| Compound | Symmetry | Case | Functional | Remark | Result | expt. |
|---|---|---|---|---|---|---|
| CaF2-type NiSi2 | - | point defect Bi_Si, 12.5% Bi doping | PBE | - | D(E) averaged from about 0.4 eV below to about 0.4 eV above E_F 0.352 states/eV per atom | - |
| Sc3AlIn2N6 | C2/m | - | r2SCAN | - | volume 11 A^3/atom | - |
| tetragonal W2B | I4/mcm | neutral point defect H_i, 24 atoms per supercell | r2SCAN | - | D(E) averaged from about 0.4 eV below to about 0.4 eV above E_F 0.481 states/eV per atom | - |
| CaCo2As2 | I4/mmm | (101) surface, 7.5 Å film | r2SCAN | doubtful | work function φ 4.4 eV | - |
| rhombohedral LiGaS2 | R3m | - | r2SCAN | - | theoretical band-gap energy 1.1 eV | LiGaS2 (Pna21): optical gap = 4.02 eV (at 80 K, from a Tauc plot of absorption, on a single crystal) |
| monoclinic CoMoGe2 | P21 | - | PET-OMat-S (machine-learned potential) | without LO-TO splitting | highest phonon wavenumber at q = 0 (without LO–TO splitting) 294 cm-1 | - |
| rhombohedral ordered Zr0.5Ti0.5N | R-3m | - | LDA | - | volume 10 A^3/atom | - |
| AlAs(110) surface | - | 12.2 Å thick | PBE | - | E_vac − E_CBM 4.3 eV | AlAs (F-43m): electron affinity = 3.5 eV (300 K) |
| antifluorite Li2Se(111) surface | - | 10.3 Å thick | r2SCAN | - | E_vac − E_VBM 4.8 eV | - |
| tetragonal ordered Hf0.5Zr0.5O2(110) surface | I41/a | 3.6 Å thick | PBEsol | - | surface energy γ 1.0 J/m2 | - |
| cubic TaSTe(001) surface | F-43m | 10.6 Å thick | PBE | - | E_vac − E_VBM 4.7 eV | - |
| LaCoSi | P4/nmm | - | r2SCAN | - | theoretical band-gap energy 0.0 eV | - |
| trigonal ordered HgS0.5Se0.5 | P3m1 | neutral point defect Va_Hg (next to 1 S and 3 Se), 36-atom supercell, referenced to the pure elements | WC | doubtful: it includes the strain energy of another functional's geometry | formation energy E_f 2.8 eV | - |
| orthorhombic K2CuAs(010) surface | Cmcm | 15.2 Å thick | PBE+D3 | - | work function φ 1.7 eV | - |
| Bi2SSe2 | R-3m | sheet, 1 layer | PBE+D3(BJ) | - | E_vac − E_VBM 5.9 eV | - |
| monoclinic Zr2GeSi3N8 | Pm | - | MACE-MPA-0 (machine-learned potential) | - | enthalpy of formation -0.9 eV atom⁻¹ | - |
| chalcopyrite CuGaSe2 | I-42d | - | PET-OMat-S (machine-learned potential) | - | volume 23 A^3/atom | volume = 21.76 Å³/atom (293 K, diffraction) |
| monoclinic Hg3ZnSeSTe2 | Cm | - | Stillinger-Weber (force field) | - | K_0 54 GPa | - |
| Heusler TiCo2Mn(110) surface | Fm-3m | 4.1 Å thick | PW91 | doubtful | net magnetization 1.0 μ_B/atom | - |
| orthorhombic ordered Sn0.5Si0.5O2(010) surface | Cmmm | 16.3 Å thick | MACE-MPA-0 (machine-learned potential) | - | surface energy γ 1.1 J/m2 | - |
| trigonal Al5GaN6 | P31m | - | PBEsol | - | K_0 199 GPa | - |
| alpha-Sn(111) surface | - | H-capped slab of thickness 11.3 Å | optB88-vdW | - | D(E) averaged from about 0.2 eV below to about 0.2 eV above E_F 0.035 states/eV per atom; surface energy γ relative to the bulk crystal and gas-phase H2 0.439 J/m2 | - |
| cubic LuPd3(111) surface | Pm-3m | 4.6 Å thick | rev-vdW-DF2 | - | work function φ 4.4 eV | - |
| InGa2Al2As5 | Cm | Si substituting for Ga (site 1 of 2), 1 in 6 | RPBE+D3 | - | theoretical occupied-unoccupied gap 0.000 eV | - |